First-principles data

When a neutral Au-on-Ni antisite defect in ScNi2Au (P4/mmm, no. 123) (32-atom host supercell) is calculated with r2SCAN+rVV10, the mean density of states in a window of roughly ±0.4 eV centred on EF is 0.421 states/eV per atom.
When TaMo (Pmmm, no. 47) is calculated with hybrid DFT (HSE06) (remark: doubtful: it includes the strain energy of another functional's geometry), the formation enthalpy is -0.19 eV per atom.
When Sc2BiSbO8 (Immm, no. 71) is calculated with MACE-MPA-0 (machine-learned potential), the transverse wave speed cT in a polycrystalline solid is 3.650 km/s and the Debye temperature from elastic constants is 517.8 K.
We ran DFT (r2SCAN) on a Bi-on-Pt substitution (site 4 of 4) in a sheet of ordered PtS0.75Se1.25 (25% Bi substitution) and found that its computed ε(lowest unoccupied) − ε(highest occupied) is 0.000 eV.
When TiNi2 (P6_3/mmc, no. 194) is calculated with PET-OMat-S (machine-learned potential), the incompressibility is 183 GPa.
We ran HISS on a neutral Ni-on-Co antisite defect in CuCoNiO4 (Imma, no. 74) (28-atom host supercell) (remark: doubtful: the cells may be in different spin or electronic states, so their differences needn't come from the stated change) and found that its computed maximum gap around the Fermi energy is 0.847 eV and its computed ε(lowest unoccupied) − ε(highest occupied) is 0.847 eV.
We ran DFT (r2SCAN) on Ti4CoNi3 (Amm2, no. 38) and found that its average volume per atom is 13.3 Å³/atom.
We ran DFT (r2SCAN) on Ag2Te2S (C2/m) and found that its formation enthalpy is -0.02 eV per atom.
When the RbNaSe(100) surface (P4/nmm, no. 129) (9.6 Å thin film) is calculated with DFT (r2SCAN), the surface energy per unit area is 0.37 J/m².
When Hf2Nb2TiC5 (R-3m, no. 166) is calculated with PET-OMAD-S (machine-learned potential), the formation enthalpy is -0.85 eV per atom.
When Pt substituting for Ir in W2Ru5Ir (I4/mmm) (1 in 4) is calculated with vdW-DF-cx, the mean density of states in a window of roughly ±0.4 eV centred on EF is 0.774 states/eV per atom.
When the La2OS2(010) surface (Cmc2_1, no. 36) (22.9 Å thin film) is calculated with MVS, the EA is 2.62 eV.
We ran DFT (LDA) on a neutral vacancy on the Sc sublattice (site 1 of 3) in Sc5S7 (C2/m, no. 12) (36-atom host supercell, Sc-rich regime) (remark: doubtful: it includes the strain energy of another functional's geometry) and found that its ΔEf is 4.71 eV.
When the Mg2Cd3S3Se2(100) surface (Imm2, no. 44) (6.2 Å thin film) is calculated with hybrid DFT (HSE06), the ionization potential is 6.17 eV.
When an As-on-P substitution (site 3 of 3) in In7NP6 (Cm, no. 8) (substituted fraction x = 1/12) is calculated with PBE0+SOC, the computed maximum gap around the Fermi energy is 1.055 eV and the computed ε(lowest unoccupied) − ε(highest occupied) is 1.055 eV.
When the (001) surface of Ca3RhCu (Pmmn) (12.9 Å film) is calculated with hybrid DFT (HSE06), the work function is 3.13 eV.
When Cl substituting for N in V4N2PAs (P-6m2) (1 in 8) is calculated with DFT (LDA) (remark: doubtful: it includes the strain energy of another functional's geometry), the energy of substitution is 3.70 eV.
When inverse Heusler Fe2CoSi (F-43m) is calculated with DFT (LDA), the net spin moment is 1.19 μB per atom. As measured, it has a saturation moment per atom of 1.3 μB (polycrystal, 1.8 K, SQUID magnetometry).
We ran DFT (LDA) on a Pb-on-Ru substitution in B2 VRu (substituted fraction x = 1/16) (remark: doubtful: it includes the strain energy of another functional's geometry) and found that its energy of substitution is 2.80 eV.
We ran DFT (PBEsol) on the (010) surface of GdTaO4 (P2/c) (10.9 Å film) and found that its ionization potential is 7.36 eV.
When a neutral vacancy on the Se sublattice (site 2 of 2) in ordered SrS0.2Se0.8 (I4/mmm, no. 139) (30-site supercell, all Δμ = 0 relative to the elemental phases) is calculated with hybrid DFT (HSE06) (remark: doubtful: it includes the strain energy of another functional's geometry), the ΔEf is 4.93 eV.
We ran DFT (r2SCAN) on an O-on-N substitution in Fe7InN2 (Fm-3m, no. 225) (substituted fraction x = 1/8) and found that its energy of substitution is -0.60 eV.
When Zn substituting for Ag in Au6Ag (P4/mmm) (1 in 4) is calculated with WC, the mean density of states in a window of roughly ±0.4 eV centred on EF is 0.263 states/eV per atom.
We ran DFT (PBEsol) on a neutral O vacancy (3-fold site) in Sr2Fe3O3S2 (Pbam) (40-atom cell) and found that its average outward breathing displacement of the defect's nearest neighbours is -0.088 angstrom and its maximum host-atom displacement is 0.141 angstrom.